ordered Mg$_{0.5}$Cd$_{0.5}$Te (space group P4/mmm), under uniaxial strain of -1% in the [001] direction; PET-OMAD-S (machine-learned potential); energy difference ΔE with respect to the unstrained lattice 0.827 meV per atom; longitudinal stress in uniaxial tension (+) or compression (−) -1.026 GPa
zinc-blende ZnS (space group F$\bar{4}$3m), under uniaxial strain of -0.8% in the [110] direction; DFT (PBE); min. optical phonon freq. at Γ (imag. as negative) 261.7 cm^-1; ⟨ε$_∞$⟩ 6.000; long-wavelength refractive index n$_∞$ averaged over polarisation directions 2.449 [measured: unstrained ZnS (sphalerite, F-43m): electronic permittivity = 5.2; unstrained ZnS (zincblende, F-43m): refractive index = 2.37 (average index)]
TiSSe (space group P$\bar{3}$m1), using the SnSSe cell parameters; DFT-LDA (remark: doubtful); electronic density of states near the Fermi level (within about 0.2 eV) 0.252 states/eV per atom
CdAl2O4 (space group Fd-3m), on the lattice of ZnAl2O4; DFT (PBEsol); CBM effective mass 0.35 m_e
FeLa$_2$BiO$_6$ (space group R$\bar{3}$); DFT (PBE); net magnetic moment μ 0.49 μB per atom
Ti$_4$MoN$_5$ (space group R$\bar{3}$m), ε$_{biax}$ = +2% in the (0001) plane; GFN1-xTB (tight binding); V/N 9.8 Å^3/atom
Ti$_3$MoSi$_4$ (space group Pm); MACE-MPA-0 (machine-learned potential); V/N 14.6 Å^3/atom
Zr2Ti3N5 (space group C2/m), +3% uniaxial strain along [001]; r2SCAN meta-GGA; electronic density of states near the Fermi level (within about 0.2 eV) 0.405 states/eV per atom; energy difference ΔE with respect to the unstrained lattice 10.48 meV per atom; longitudinal stress in uniaxial tension (+) or compression (−) 10.94 GPa
ordered In$_{0.625}$Al$_{0.25}$Ga$_{0.125}$Te (space group C2); optB86b-vdW (remark: doubtful: it includes the strain energy of another functional's geometry); formation energy per atom -0.31 eV/atom
Hf2TiN2O (space group I4/mmm), at 12 GPa; PET-OMat-S (machine-learned potential); V/N 10.6 Å^3/atom
Y$_2$Au$_2$MgSn (space group P3m1); SCAN; V/N 23.0 Å^3/atom
ordered Hf$_{0.4}$Zr$_{0.4}$Ti$_{0.2}$Se$_2$ (space group R$\bar{3}$m); SevenNet-l3i5 (machine-learned potential) (remark: doubtful: it relaxed to a cell whose proportions differ from the given one's by over 8%); V/N 22.3 Å^3/atom
tantalum(IV) selenide (TaSe$_2$), 2D form, biaxially strained in plane by -1.2%; DFT (PBE); work function Φ 5.34 eV
disodium oxide (Na$_2$O) (space group Pn$\bar{3}$m); PET-OMAD-S (machine-learned potential); min. optical phonon freq. at Γ (imag. as negative) 13.75 cm^-1
ordered Ga$_{0.5}$Al$_{0.5}$P$_{0.75}$As$_{0.25}$ (space group Pm), ε$_{biax}$ = +3.6% in the (100) plane; DFT (PBEsol) (remark: without LO-TO splitting); highest optical phonon frequency at Γ 401 cm^-1
ordered Ta$_{0.2}$Nb$_{0.8}$N (space group Amm2), ε$_{biax}$ = +1.6% in the (001) plane; PET-MAD-S 1.6 (machine-learned potential); V/N 11.2 Å^3/atom
ZnSnO3 (space group R32); MACE-MPA-0 (machine-learned potential); c$_{44}$ 46.28 GPa; Poisson's ratio (Voigt–Reuss–Hill average) 0.357; polycrystalline longitudinal sound velocity 5.858 km s⁻¹; v$_t$ (polycrystal) 2.765 km s⁻¹; Debye temperature Θ$_D$ from the average sound velocity 406.4 K
Ni2Cu3Al (space group Pm), -1.2% biaxial strain in the (001) plane; DFT (PBE); electronic density of states near the Fermi level (within about 0.4 eV) 0.735 states/eV per atom; spin polarization near the Fermi level -25.28 %; max. atomic spin moment m$_s$ 0.368 μ_B; energy difference ΔE with respect to the unstrained lattice 3.358 meV per atom; average in-plane stress (σ$_{xx}$ + σ$_{yy}$)/2 (tensile > 0) -3.765 GPa
cubic perovskite KPbBr3 (space group Pm-3m); DFT (PBEsol); harmonic mean of the directional hole effective masses 0.132 m_e; Hill shear modulus 7.69 GPa; Young's modulus E in the Hill approximation 20.62 GPa; c$_{11}$ 52.69 GPa; c$_{12}$ 5.93 GPa
PtFe6Ge2O9 (space group I-42m); PBE+U; net magnetic moment μ 0.00 μB per atom
hcp Mg (space group P63/mmc); RPBE; V/N 23.6 Å^3/atom [measured: volume = 23.79 Å³/atom (diffraction)]
MnFeCo$_6$ (space group P4/mmm), under uniaxial strain of -2.4% in the [110] direction; MACE-MPA-0 (machine-learned potential); V/N 11.2 Å^3/atom
K$_2$AuSbCl$_6$ (space group Fm$\bar{3}$m); DFT-LDA; computed band gap E$_g$ 0.00 eV
ReWS$_2$Se$_2$, 2D form; DFT (PBE) (remark: doubtful); work function Φ 4.62 eV